Computed values

When wurtzite-derived Mg2PN3 ((100) plane strained biaxially by +1%) is calculated with PET-OMat-S (machine-learned potential), the volume is 11.2 Å³ per atom. When unstrained Mg2PN3 (Cmc21) is measured, the volume is 10.87 Å³/atom (diffraction).
When gamma-Sr2GeSe4 ((001) plane strained biaxially by -1.5%) is calculated with DFT-r2SCAN, the volume is 28.9 Å³ per atom. When unstrained Sr2GeSe4 (Ama2) is measured, the volume is 28.70 Å³/atom (diffraction).
We ran DFT-HSE06 on Ga7AlN5As3 (space group P3m1) ((0001) plane strained biaxially by -4.5%) and found that its volume is 14.0 Å³ per atom.
When CdO (space group Fm-3m) is calculated with r2SCAN+D3(BJ), the volume is 13.0 Å³ per atom. In the lab, it shows a volume of 12.95 Å³/atom (diffraction).
When InGaAl2Sb3As (space group Cm) is calculated with PET-OMAD-S (machine-learned potential), the volume is 28.6 Å³ per atom.
We ran HISS on SnSi4Ge2C (space group Cm) ((001) plane strained biaxially by -4.5%) and found that its volume is 18.0 Å³ per atom.
When Mg3ZnO4 (space group P-6m2) is calculated with r2SCAN-L, the volume is 11.1 Å³ per atom.
When Sr2Sc2O5 (space group C2/m) is calculated with DFT-r2SCAN, the volume is 14.7 Å³ per atom.
When Mo2P3 (space group P-6m2) is calculated with OFR2, the volume is 15.5 Å³ per atom.
We ran MACE-MPA-0 (machine-learned potential) on K2BiIO6 (space group Fm-3m) and found that its volume is 15.4 Å³ per atom.
We ran DFT (LDA) on V2MoCr (space group F-43m) ((001) plane strained biaxially by +3%) and found that its volume is 13.2 Å³ per atom.
We ran mBEEF on La2Ge2Se (space group R-3m) (at 2 GPa) and found that its volume is 25.2 Å³ per atom.